perovskite SrBiO3 by HSE06 hybrid DFT -> cell volume per atom 15.4 Å^3/atom; vs expt.: volume 15.38 Å³/atom (diffraction)
Ga24 N26 O4 Zn7 (010) (No. 44) by r2SCAN meta-GGA (remark: may be polar) -> E_surf 0.63 J/m2
Ag1 Cu3 O2 (No. 214) by r2SCAN+U -> density 6.46 g cm⁻³, energy relative to the most stable decomposition products 77 meV atom⁻¹
Ba1 O4 Zn3 (No. 63) by r2SCAN meta-GGA -> computed bandgap energy 1.85 eV
Fe1 P8 Ru1 (No. 5), temperature: 300 by Boltzmann equation in r2SCAN -> average lattice thermal conductivity at 300 K (r2SCAN) 38.2 W m-1 K-1, smallest principal value of the lattice thermal conductivity tensor at 300 K from the Boltzmann transport equation with r²SCAN 34.56 W m-1 K-1, ratio of largest to smallest principal lattice thermal conductivity at 300 K from the phonon Boltzmann equation at the r²SCAN level 1.24, r2SCAN BTE mode-averaged phonon linewidth normalized by frequency at 300 K 0.23 %, off-diagonal fraction κOD/κL at 300 K (BTE, r2SCAN) 0.18 %
Hf1 Pd6 Y1 (331) (No. 225) by r2SCAN meta-GGA -> E_surf 1.89 J/m2
CdAlAsTe (R3m) by HSE06 hybrid DFT -> E_f -0.48 eV/atom
Nb1 Ni1 Te2 (No. 53) by r2SCAN+rVV10 -> cell volume per atom 22.8 Å^3/atom
B6 Na1 Sn1 (No. 64) by r2SCAN meta-GGA -> cell volume per atom 10.7 Å^3/atom
In3 K1 Se3 (No. 58) by HSE06 hybrid DFT -> computed bandgap energy 1.44 eV
ordered W0.25Mo0.75S2 (No. 59) by r2SCAN+rVV10 -> κL along a at 300 K (BTE, r2SCAN) 3.65 W m-1 K-1, κL along b at 300 K (r2SCAN, phonon BTE) 66.71 W m-1 K-1, lattice thermal conductivity along the c axis at 300 K (BTE, r2SCAN) 69.81 W m-1 K-1, Λ50 at 300 K (phonon BTE, r2SCAN) 165.5 nm, r2SCAN-BTE orientationally averaged lattice thermal conductivity at 300 K in the isotopically pure limit 52.24 W m-1 K-1, four-phonon scattering fraction for heat-carrying modes at 300 K from the Boltzmann transport equation with r2SCAN 1.6 %
La1 Na1 P4 S6 Se6 Sn2 (No. 1) by r2SCAN meta-GGA -> cell volume per atom 25.0 Å^3/atom